Calculated properties

* CuInSe2 (P-4m2): PET-OMat-S (machine-learned potential) volume per atom 25.4 Å^3/atom [experiment: CuInSe2 (I-42d): volume 24.29 Å³/atom (diffraction)]
* SrScNi2Ga2 (P-3m1, No. 164): rev-vdW-DF2 volume per atom 19.0 Å^3/atom
* SrPbHf2O6 (Imm2, No. 44), biaxially strained by -0.75% in the (100) plane: DFT-PBEsol volume per atom 13.4 Å^3/atom
* Ni2CuIn4 (R-3m, No. 166): AM05 volume per atom 18.5 Å^3/atom